Computed values

* Ca$_{2}$MgTe$_{3}$ in Immm, orthorhombic: DFT (PBEsol) volume 29.5 Å³/atom
* Ca$_{6}$AlSnO$_{2}$ in Fm$\bar{3}$m, cubic: PET-OMat-S (machine-learned potential) volume 22.8 Å³/atom
* NiGeS3 in P-31m: r2SCAN+rVV10 volume 18.8 Å³/atom
* InS in P6$_{3}$/mmc, hexagonal, under 4 GPa: DFT (LDA) volume 23.1 Å³/atom; vs observed: InS (Pnnm) at ambient pressure: volume 23.29 Å³/atom (diffraction)
* C$_{6}$H$_{8}$N$_{2}$ in P2$_{1}$/c, monoclinic, under 4.5 GPa: PET-MAD-S 1.6+D3(BJ) (machine-learned potential) volume 7.0 Å³/atom; vs observed: C6H8N2 (P21/c) at ambient pressure: volume 9.21 Å³/atom (296 K, diffraction)
* Pb$_{3}$Sn$_{2}$Se$_{5}$ in I4/mmm, tetragonal, (001) in-plane biaxial strain of -0.5%: DFT (PBEsol) volume 27.3 Å³/atom
* MgIn2S3 in P-3m1: hybrid DFT (HSE06) volume 20.9 Å³/atom
* FePdS$_{2}$ in P$\bar{6}$m2, hexagonal, uniaxially strained by -1% along [0001]: DFT (PBEsol) volume 14.6 Å³/atom
* CaYPd$_{4}$Si$_{2}$P$_{2}$ in P4mm, tetragonal, uniaxially strained by +1% along [110]: SG4 volume 16.4 Å³/atom
* LiIn$_{5}$S$_{4}$Se$_{4}$ in P$\bar{4}$2m, tetragonal, uniaxially strained by +1% along [110]: PET-OMAD-S (machine-learned potential) volume 26.1 Å³/atom
* PtCuGaIn in F$\bar{4}$3m, cubic: hybrid DFT (HSE06) volume 16.0 Å³/atom
* MgYPd$_{4}$SnPb in C2/m, monoclinic, under 5 GPa: PET-OMat-S (machine-learned potential) volume 18.2 Å³/atom
* K2NiF4-type Ca$_{2}$GeO$_{4}$, (001) in-plane biaxial strain of -1.5%: hybrid DFT (HSE06) volume 11.4 Å³/atom; vs observed: unstrained Ca2GeO4 (Pnma): volume 14.46 Å³/atom (295 K, diffraction)
* Mg$_{3}$Zn$_{3}$Se$_{4}$Te$_{2}$ in P3m1, trigonal: AM05 volume 27.1 Å³/atom
* NaAuO$_{2}$ in Cmcm, orthorhombic, uniaxially strained by +1% along [010]: DFT (PBEsol) volume 14.9 Å³/atom
* alpha-cristobalite SiO$_{2}$: non-SCC DFTB (tight binding) volume 13.5 Å³/atom; vs observed: volume 14.35 Å³/atom (diffraction)